{"compound": "rock salt OTi", "method": "GFN1-xTB (tight binding)", "volume [Å³/atom]": 10, "experiment": "volume = 9.11 Å³/atom (diffraction)"}
{"compound": "Ba4Hg2AsP3", "space_group": "P1", "system": "P1 order with 38% unlike pairs", "method": "DFT (PBEsol)", "remark": "doubtful: it relaxed to a cell whose proportions differ from the given one's by over 8%", "volume [Å³/atom]": 30}
{"compound": "Cd2HgMgSTe3", "space_group": "Pm", "method": "PET-OMat-S (machine-learned potential)", "volume [Å³/atom]": 33}
{"compound": "NbS4Se4W3", "space_group": "Imm2", "system": "+2% uniaxial deformation along [001]", "method": "GFN1-xTB (tight binding)", "volume [Å³/atom]": 18}
{"compound": "Au5Co", "space_group": "P4/mmm", "method": "EAM (force field)", "volume [Å³/atom]": 16}
{"compound": "MnTe", "space_group": "F-43m", "system": "+0.75% biaxial strain in the (111) plane", "method": "MACE-MPA-0 (machine-learned potential)", "volume [Å³/atom]": 33, "experiment": "unstrained MnTe (P63/mmc): volume = 25.08 Å³/atom (diffraction)"}
{"compound": "Xe", "space_group": "Fm-3m", "system": "at 4 GPa", "method": "rev-vdW-DF2", "volume [Å³/atom]": 41}
{"compound": "C10H6Cl2N4", "space_group": "P-1", "method": "r2SCAN+D3(BJ)", "volume [Å³/atom]": 11}